LDA (VWN) gives cubic trilithium antimonide (+1.8% shear, axes [001] and [110]) a directionally averaged hole effective mass (harmonic mean) of 0.274 m_e.
DFT (PBEsol) gives TaNbMoC2 (R3m) a single-crystal elastic constant C33 of 479.4 GPa, a single-crystal elastic constant C44 of 142.8 GPa, a direction-averaged ω_p of 5.660 eV, a free-carrier plasma energy in the ab plane of 5.264 eV, a c-axis unscreened plasma energy of 6.379 eV and a directionally averaged resistivity–mean free path product of 8.687 10⁻¹⁶ Ω m².
DFT (PBE) predicts that alpha-molybdenum diboride (P6/mmm) (10 GPa) has an average DOS within approximately ±0.2 eV of the Fermi level of 0.479 states/eV per atom and an average Fermi velocity of 6.611 10⁵ m/s.
r2SCAN meta-GGA predicts that CaF2-type PtGa2 (6 GPa) has an e-ph coupling constant of 0.706 and a mean free path l_e of conduction electrons at room temperature of 8.075 nm.
r2SCAN meta-GGA predicts that Li3Ga2 (R-3m) has a mean atomic volume of 14.9 A^3/atom. As measured, it has a volume of 15.30 Å³/atom (diffraction).
PET-OMAD-S (machine-learned potential) predicts that VRuSi (F-43m) has a polycrystalline longitudinal sound velocity of 6.187 km s⁻¹, a polycrystalline transverse sound velocity of 2.420 km s⁻¹ and an elastic Debye temperature θ_D of 330.9 K.
HSE06@PBE gives boron nitride (Fmm2) (biaxial ε_∥ = +3%, (010) plane) a theoretical minimum direct energy gap of 5.684 eV. Experiment gives BN (hexagonal (h-BN), P63/mmc) a smallest direct gap of 6.45 eV (film, doped, 300 K, photocurrent excitation spectroscopy).
PET-MAD-S 1.6 (machine-learned potential) predicts that TiNb2CN2 (I4/mmm) has a polycrystalline shear modulus in the Voigt-Reuss-Hill approximation of 127.0 GPa, an isotropic Young's modulus in the Voigt–Reuss–Hill (VRH) scheme of 324.8 GPa, a single-crystal elastic constant C11 of 410.1 GPa, a single-crystal elastic constant C12 of 263.2 GPa, a single-crystal elastic constant C13 of 97.85 GPa and a single-crystal elastic constant C33 of 473.4 GPa.
DFT (PBEsol) gives body-centered cubic elemental rubidium an average DOS within approximately ±0.2 eV of the Fermi level of 0.892 states/eV per atom, an average Fermi velocity of 7.307 10⁵ m/s, a direction-averaged ω_p of 3.801 eV and a directionally averaged resistivity–mean free path product of 24.87 10⁻¹⁶ Ω m². Experiment gives Rb (Im-3m) a plasma energy of 3.65 eV (from optical plasma edge, core polarisation neglected).
GW (G0W0@PBE) predicts that sphalerite (zinc monosulfide) (4.5 GPa) has a theoretical E_gap of 3.61 eV. In the lab, ZnS (sphalerite, F-43m) at ambient pressure shows a band gap of 3.6 eV.
SCAN gives sphalerite-type cadmium(II) telluride (+3% biaxial strain in (001), no Poisson relaxation) an E(ε) − E(0) of 15.20 meV atom⁻¹ and an average in-plane stress (tensile positive) of 2.312 GPa.
PET-OMAD-S (machine-learned potential) predicts that hcp Ag (P63/mmc) has a K_0 of 115 GPa. When Ag (Fm-3m) is measured, the bulk modulus is 103.6 GPa (single crystal, from (C11+2C12)/3, ultrasonic).
DFT (PBE) predicts that YGaN2 (P3m1) (biaxial ε_∥ = -1%, (0001) plane) (remark: doubtful) has a directionally averaged hole effective mass (harmonic mean) of 4.350 m_e.
DFT (PBEsol) gives cristobalite-type boron orthophosphate a single-crystal elastic constant C33 of 158.8 GPa, a single-crystal elastic constant C44 of 61.24 GPa, a Poisson's ratio (Voigt–Reuss–Hill average) of 0.109, a polycrystalline longitudinal sound velocity of 7.029 km s⁻¹, a polycrystalline transverse sound velocity of 4.656 km s⁻¹ and an elastic Debye temperature θ_D of 688.4 K.
DFT (PBE) gives indium metal (I4/mmm) a ρλ figure of merit for basal-plane transport of 7.337 10⁻¹⁶ Ω m² and a ρλ figure of merit for c-axis transport of 7.877 10⁻¹⁶ Ω m².
PW91 gives rocksalt scandium monosulphide (4 GPa) an average DOS within approximately ±0.2 eV of the Fermi level of 0.514 states/eV per atom, an average Fermi velocity of 7.412 10⁵ m/s, a direction-averaged ω_p of 6.718 eV and a directionally averaged resistivity–mean free path product of 8.531 10⁻¹⁶ Ω m².
PET-OMAD-S (machine-learned potential) predicts that orthorhombic dicalcium silicide has a mean atomic volume of 26.5 A^3/atom.
r2SCAN meta-GGA gives osmium(IV) oxide (P4_2/mnm) (biaxial ε_∥ = +3%, (001) plane) an average DOS within approximately ±0.2 eV of the Fermi level of 0.513 states/eV per atom, a direction-averaged ω_p of 3.275 eV, a free-carrier plasma energy in the ab plane of 3.320 eV, a c-axis unscreened plasma energy of 3.185 eV, a directionally averaged resistivity–mean free path product of 16.05 10⁻¹⁶ Ω m² and a ρλ figure of merit for basal-plane transport of 15.63 10⁻¹⁶ Ω m².
PET-OMat-S (machine-learned potential) gives Y2ScAlN4 (R-3m) a polycrystalline shear modulus in the Voigt-Reuss-Hill approximation of 97.61 GPa, an isotropic Young's modulus in the Voigt–Reuss–Hill (VRH) scheme of 246.3 GPa, a single-crystal elastic constant C11 of 309.5 GPa, a single-crystal elastic constant C12 of 121.3 GPa, a single-crystal elastic constant C13 of 80.93 GPa and a single-crystal elastic constant C33 of 366.4 GPa.
DFT (PBEsol) predicts that K4ZnP2 (R-3m) (remark: without LO-TO splitting) has a maximum zone-center phonon frequency (no LO-TO splitting) of 412 1/cm. Experiment gives it a highest zone-centre phonon of 415 cm⁻¹ (powder, far-infrared absorption).
rSCAN gives CuAu-ordered InGaP2 (P-4m2) (-1% biaxial strain in the (001) plane) an electron band mass of 0.11 m_e. In the lab, InGaP2 (alloy, F-43m) shows an electron mass of 0.092 m_e (film, optically detected cyclotron resonance).
PET-OMAD-S (machine-learned potential) gives GaAlSb2 (P-4m2) (+2.4% biaxial strain in the (001) plane) an E(ε) − E(0) of 7.283 meV atom⁻¹ and an average in-plane stress (tensile positive) of 1.687 GPa.
DFT (PBEsol) gives RuO2 (P42/mnm) (+0.5% uniaxial strain along [110]) an electrical resistivity at 300 K of 41.6 μΩ·cm. In experiments on unstrained RuO2 (P42/mnm), the resistivity is 35 μΩ cm.
DFT (PBEsol) gives KYSe2 (R-3m) a mean atomic volume of 28.1 A^3/atom.
DFT (PBEsol) predicts that dilithium oxide (Fm-3m) has a polycrystalline shear modulus in the Voigt-Reuss-Hill approximation of 71.21 GPa, an isotropic Young's modulus in the Voigt–Reuss–Hill (VRH) scheme of 166.3 GPa, a single-crystal elastic constant C11 of 209.5 GPa, a single-crystal elastic constant C12 of 20.36 GPa, a single-crystal elastic constant C44 of 58.83 GPa and a Poisson's ratio (Voigt–Reuss–Hill average) of 0.168. Experiment gives it a Young's modulus of 140 GPa (ceramic), a C11 of 202 GPa (300 K, inelastic neutron scattering), a C12 of 21.5 GPa (300 K, inelastic neutron scattering) and a C44 of 59 GPa (300 K, inelastic neutron scattering).
DFT-LDA predicts that B27 titanium monosilicide (remark: doubtful: it includes the strain energy of another functional's geometry) has a formation energy per atom of -0.86 eV atom⁻¹. In experiments on it, the formation enthalpy is -143 kJ/mol (mass spectrometry).
DFT (PBEsol) predicts that PtCuAl (P3m1) has an average DOS within approximately ±0.2 eV of the Fermi level of 0.445 states/eV per atom, an average Fermi velocity of 6.974 10⁵ m/s, a polycrystalline shear modulus in the Voigt-Reuss-Hill approximation of 58.96 GPa, an isotropic Young's modulus in the Voigt–Reuss–Hill (VRH) scheme of 158.5 GPa, a single-crystal elastic constant C11 of 235.5 GPa and a single-crystal elastic constant C12 of 127.2 GPa.
DFT (PBEsol) predicts that Ti2AlN (P6_3/mmc) has a phonon-limited in-plane resistivity ρ_ab at room temperature of 16.47 μΩ·cm, a ρ_ph(300 K) along c of 22.41 μΩ·cm, an e-ph coupling constant of 0.266 and a mean free path l_e of conduction electrons at room temperature of 8.706 nm. Measurements on it find a resistivity of 25 μΩ cm (ceramic) and a resistivity of 34.3 μΩ cm (211 MAX phase, 300 K, sample b, residual resistivity ratio 2.8).
DFT (PBEsol) predicts that ScInSi2O7 (C2) has an electron band mass of 0.52 m_e.
DFT (PBE) gives AuIn2 (Fm-3m) an average DOS within approximately ±0.2 eV of the Fermi level of 0.349 states/eV per atom and an average Fermi velocity of 11.33 10⁵ m/s.
MACE-MPA-0 (machine-learned potential) predicts that NbPt (P6_3/mmc) (remark: without LO-TO splitting) has a maximum zone-center phonon frequency (no LO-TO splitting) of 182 1/cm.
GW (G0W0@PBEsol) gives NaNbS2 (P6_3/mmc) a theoretical E_gap of 0.97 eV.